Computed values

- Ca2 Co1 La4 Ni3 (space group #8), +2% biaxial strain in the (001) plane: r2SCAN lattice constant a 8.287 Å, lattice constant b 7.905 Å, lattice constant c 8.489 Å, density 5.362 g/cm³, mean distance to the nearest neighbour 2.868 Å, shortest distance from Ca to its first shell of neighbours 3.313 Å
- Ag1 Sb3 (space group #166): r2SCAN lattice constant a 4.208 Å, lattice constant c 20.59 Å, density 7.465 g/cm³, mean distance to the nearest neighbour 2.933 Å
- As1 B4 P2 Sb1 (space group #25), at 20 GPa: r2SCAN lattice constant a 3.242 Å, lattice constant b 6.500 Å, lattice constant c 4.618 Å, density 5.151 g/cm³, mean distance to the nearest neighbour 1.955 Å, shortest distance from P to its first shell of neighbours 1.915 Å
- 3R-silver indium oxide, -2.4% uniaxial strain along [1-100]: HSE06 lattice constant a 3.244 Å, lattice constant c 18.97 Å, density 7.226 g/cm³, mean distance to the nearest neighbour 2.102 Å, shortest distance from In to its first shell of neighbours 2.155 Å, longest distance from In to its first shell of neighbours 2.183 Å [experiment: unstrained AgInO2 (3-layer polytype, R-3m): a = 3.276, c = 18.875 Å (powder X-ray diffraction)]
- Be1 Mn1 O4 Zn2 (space group #121), -2.4% uniaxial strain along [110]: HSE06 lattice constant a 4.430 Å, lattice constant c 8.637 Å, density 5.070 g/cm³, mean distance to the nearest neighbour 1.786 Å, shortest distance from Zn to its first shell of neighbours 1.971 Å, longest distance from Zn to its first shell of neighbours 1.971 Å
- MnFeInGa (space group Pmmm), -2% biaxial strain in the (010) plane: r2SCAN lattice constant a 3.825 Å, lattice constant b 3.882 Å, lattice constant c 4.078 Å, density 8.098 g/cm³, mean distance to the nearest neighbour 2.725 Å, shortest distance from In to its first shell of neighbours 2.725 Å
- Ga3 In3 P4 Sb2 (space group #8), -0.8% biaxial strain in the (001) plane: r2SCAN lattice constant a 15.47 Å, lattice constant b 4.119 Å, lattice constant c 9.889 Å, density 5.039 g/cm³, mean distance to the nearest neighbour 2.466 Å, shortest distance from Sb to its first shell of neighbours 2.594 Å
- B2 VRu (space group #221), +4.5% uniaxial strain along [111]: r2SCAN lattice constant a 3.004 Å, density 9.330 g/cm³, mean distance to the nearest neighbour 2.567 Å, shortest distance from Ru to its first shell of neighbours 2.567 Å, longest distance from Ru to its first shell of neighbours 2.703 Å, mean transverse strain -1.399 % [experiment: unstrained VRu (Pm-3m): a = 3 Å (diffraction)]
- anatase TiO2 (space group I41/amd): r2SCAN lattice constant a 3.786 Å, lattice constant c 9.591 Å, density 3.858 g/cm³, mean distance to the nearest neighbour 1.937 Å, shortest distance from Ti to another atom 1.937 Å [experiment: a = 3.793, c = 9.512 Å (anatase), density 3.899 g/cm³ (anatase, 299 K, X-ray cell volume)]
- zinc-blende magnesium selenide (space group #216): r2SCAN lattice constant a 5.939 Å, density 3.275 g/cm³, mean distance to the nearest neighbour 2.571 Å, mean distance from Mg to its 4 nearest neighbours 2.571 Å [experiment: MgSe (rock salt, Fm-3m): density 4.21 g/cm³]
- Ag2 In2 Mg1 Sr1 (space group #12): r2SCAN lattice constant a 8.204 Å, lattice constant b 4.763 Å, lattice constant c 7.646 Å, density 6.194 g/cm³, mean distance to the nearest neighbour 2.931 Å, mean distance from In to its 10 nearest neighbours 3.133 Å
- Ca1 Pd7 (space group #225): r2SCAN lattice constant a 7.963 Å, density 10.33 g/cm³, mean distance to the nearest neighbour 2.815 Å
- 2H-silver aluminum oxide, +2.25% uniaxial strain along [1-100]: r2SCAN lattice constant a 2.924 Å, lattice constant c 12.23 Å, density 6.207 g/cm³, mean distance to the nearest neighbour 1.963 Å, shortest distance from Al to its first shell of neighbours 1.914 Å, longest distance from Al to its first shell of neighbours 1.949 Å [experiment: unstrained AgAlO2 (P63/mmc): a = 2.896, c = 12.219 Å (structure determination)]
- gallium(III) arsenide (GaAs) (space group #136), +2.4% biaxial strain in the (001) plane: HSE06 lattice constant a 7.109 Å, lattice constant c 3.976 Å, density 4.782 g/cm³, mean distance to the nearest neighbour 2.465 Å, shortest distance from Ga to its first shell of neighbours 2.465 Å, longest distance from Ga to its first shell of neighbours 2.524 Å [experiment: unstrained GaAs (zincblende, F-43m): density 5.3 g/cm³ (300 K)]
- Ge2 Hf1 V2 Zr1 (space group #107): r2SCAN lattice constant a 3.720 Å, lattice constant c 14.44 Å, density 8.589 g/cm³, mean distance to the nearest neighbour 2.650 Å
- Al3 Cu1 Ni2 (space group #65), at 5 GPa: r2SCAN lattice constant a 4.032 Å, lattice constant b 12.11 Å, lattice constant c 2.886 Å, density 6.175 g/cm³, mean distance to the nearest neighbour 2.458 Å, shortest distance from Al to its first shell of neighbours 2.450 Å
- Ca2 Ge1 Se4 Sn1 (space group #10): HSE06 lattice constant a 7.239 Å, lattice constant b 4.175 Å, lattice constant c 7.277 Å, density 4.699 g/cm³, mean distance to the nearest neighbour 2.938 Å, β of the conventional cell 109.3 °
- γ-C2S (space group #62): r2SCAN lattice constant a 11.21 Å, lattice constant b 6.747 Å, lattice constant c 5.076 Å, density 2.981 g/cm³, mean distance to the nearest neighbour 1.827 Å, shortest distance from Ca to another atom 2.289 Å [experiment: a = 11.214, b = 6.758, c = 5.076 Å (gamma orthorhombic, powder, Pnma setting, X-ray diffraction, on the paper's own axes), density 2.97 g/cm³ (γ (shannonite))]
- C1 Fe1 Mg1 Ni2 (space group #123): PBEsol lattice constant a 3.783 Å, lattice constant c 3.703 Å, density 6.567 g/cm³, mean distance to the nearest neighbour 2.027 Å, shortest distance from Mg to its first shell of neighbours 2.647 Å, longest distance from Mg to its first shell of neighbours 2.675 Å
- Cd1 Pb4 S1 Te4 (space group #166), +1% uniaxial strain along [1-100]: HSE06 lattice constant a 4.498 Å, lattice constant c 54.44 Å, density 7.802 g/cm³, mean distance to the nearest neighbour 3.104 Å, shortest distance from S to its first shell of neighbours 3.019 Å, longest distance from S to its first shell of neighbours 3.063 Å
- Co1 Ge2 Hf1 (space group #129), +3% biaxial strain in the (110) plane: r2SCAN lattice constant a 3.803 Å, lattice constant c 9.037 Å, density 9.732 g/cm³, mean distance to the nearest neighbour 2.530 Å, shortest distance from Ge to its first shell of neighbours 2.354 Å, longest distance from Ge to its first shell of neighbours 2.925 Å
- Cd3 Mg2 S1 Se4 (space group #160), +0.75% biaxial strain in the (0001) plane: r2SCAN lattice constant a 4.276 Å, lattice constant c 51.74 Å, density 4.462 g/cm³, mean distance to the nearest neighbour 2.589 Å, shortest distance from Mg to its first shell of neighbours 2.549 Å, longest distance from Mg to its first shell of neighbours 2.589 Å
- Fe2AgAl3 (space group P4/mmm): PBEsol lattice constant a 2.859 Å, lattice constant c 9.485 Å, density 6.434 g/cm³, mean distance to the nearest neighbour 2.503 Å, mean distance from Fe to its 8 nearest neighbours 2.453 Å
- β-molybdenum disilicide: r2SCAN lattice constant a 4.584 Å, lattice constant c 6.577 Å, density 6.332 g/cm³, mean distance to the nearest neighbour 2.555 Å, shortest distance from Si to its first shell of neighbours 2.549 Å, longest distance from Si to its first shell of neighbours 2.669 Å [experiment: a = 4.596, c = 6.55 Å (β, CrSi2 type), density 6.29 g/cm³ (C40, hexagonal, X-ray)]
- S1 Se7 Sn3 Ti1 (space group #156): r2SCAN+D3(BJ) lattice constant a 3.743 Å, lattice constant c 24.58 Å, density 5.507 g/cm³, mean distance to the nearest neighbour 2.649 Å
- In2 Mg2 O5 (space group #160), +3% uniaxial strain along [0001]: r2SCAN lattice constant a 3.428 Å, lattice constant c 34.88 Å, density 5.029 g/cm³, mean distance to the nearest neighbour 2.031 Å, shortest distance from Mg to its first shell of neighbours 1.989 Å, longest distance from Mg to its first shell of neighbours 2.060 Å
- ThCr2Si2-type SrCo2Si2 (space group I4/mmm): r2SCAN lattice constant a 3.904 Å, lattice constant c 10.86 Å, density 5.252 g/cm³, mean distance to the nearest neighbour 2.432 Å, shortest distance from Sr to its first shell of neighbours 3.197 Å, longest distance from Sr to its first shell of neighbours 3.343 Å [experiment: a = 3.974 Å (powder X-ray diffraction)]
- niobium monoxide (NbO) (space group #221), +0.5% uniaxial strain along [111]: r2SCAN lattice constant a 4.221 Å, density 7.214 g/cm³, mean distance to the nearest neighbour 2.110 Å, shortest distance from Nb to its first shell of neighbours 2.110 Å, longest distance from Nb to its first shell of neighbours 2.110 Å, mean transverse strain -0.148 % [experiment: unstrained NbO (Pm-3m): a = 4.21 Å (X-ray diffraction), density 7.3 g/cm³ (X-ray)]
- Al3 As4 B3 Sb2 (space group #156), -0.75% biaxial strain in the (0001) plane: r2SCAN lattice constant a 3.782 Å, lattice constant c 19.14 Å, density 4.599 g/cm³, mean distance to the nearest neighbour 2.284 Å, shortest distance from Sb to its first shell of neighbours 2.274 Å, longest distance from Sb to its first shell of neighbours 2.518 Å
- InGeGaTe3 (space group I4mm): r2SCAN lattice constant a 4.206 Å, lattice constant c 19.12 Å, density 6.285 g/cm³, mean distance to the nearest neighbour 2.869 Å, shortest distance from Ge to its first shell of neighbours 2.753 Å, longest distance from Ge to its first shell of neighbours 2.981 Å
- As2 In7 Sb5 (space group #160), +0.75% uniaxial strain along [11-20]: PBEsol lattice constant a 4.525 Å, lattice constant c 77.42 Å, density 5.639 g/cm³, mean distance to the nearest neighbour 2.741 Å, shortest distance from Sb to its first shell of neighbours 2.797 Å, longest distance from Sb to its first shell of neighbours 2.835 Å
- MoPt2Ag (space group P4/mmm): PBEsol lattice constant a 2.781 Å, lattice constant c 7.929 Å, density 16.09 g/cm³, mean distance to the nearest neighbour 2.725 Å